Ca$_{3}$SiO$_{4}$Br$_{2}$ in No. 2 was studied in DFT-PBEsol, where its cell volume per atom equals 17.5 A^3/atom. FeY$_{8}$Sb$_{3}$Se$_{4}$ in No. 166 was studied in SevenNet-l3i5 (machine-learned potential), where its cell volume per atom equals 27.0 A^3/atom. Within HSE03, Al$_{8}$Ag$_{7}$Ni in No. 221 is found to have a cell volume per atom of 16.0 A^3/atom. Within PET-OMAD-S (machine-learned potential), Au$_{4}$HfSc in No. 123 is found to have a cell volume per atom of 17.9 A^3/atom. InScSe$_{3}$ in No. 36 was studied in HSE06+D3, where its cell volume per atom equals 25.8 A^3/atom. Zn$_{4}$Cu$_{2}$Mg in No. 166 was studied in r2SCAN+D3(BJ)-ATM, where its cell volume per atom equals 13.6 A^3/atom. LiNbIrAl in F-43m was studied in DFT-PBEsol, where its cell volume per atom equals 14.3 A^3/atom. rock-salt SrS in Fm-3m was studied in DFT-HSE06, where its cell volume per atom equals 27.5 A^3/atom. Experiment gives it a volume of 27.26 Å³/atom (diffraction). ScYGe$_{4}$ in No. 13 was studied in DFT-HSE06, where its cell volume per atom equals 20.7 A^3/atom. Within DFT-r2SCAN, Zn$_{3}$SnS$_{4}$ in No. 215 is found to have a cell volume per atom of 22.7 A^3/atom. Within PET-OMat-S+D3(BJ) (machine-learned potential), Bi$_{5}$As$_{3}$Te$_{6}$ in No. 6 is found to have a cell volume per atom of 30.5 A^3/atom. Rb<sub>3</sub>KC<sub>4</sub>O<sub>4</sub> in Amm2 was studied in DFT-HSE06, where its cell volume per atom equals 18.5 A^3/atom. BaSr2TiAl2O9 in P-3m1 was studied in DFT-r2SCAN, where its cell volume per atom equals 11.6 A^3/atom. Within DFT-HSE06, Al$_{4}$GaP$_{2}$Sb$_{3}$ in No. 8 is found to have a cell volume per atom of 25.3 A^3/atom. BaY2Ag3 in P4/mmm was studied in DFT-r2SCAN, where its cell volume per atom equals 26.6 A^3/atom. BiSc$_{2}$Y$_{2}$Te$_{3}$ in No. 65 was studied in PET-MAD-S 1.6 (machine-learned potential), where its cell volume per atom equals 28.0 A^3/atom.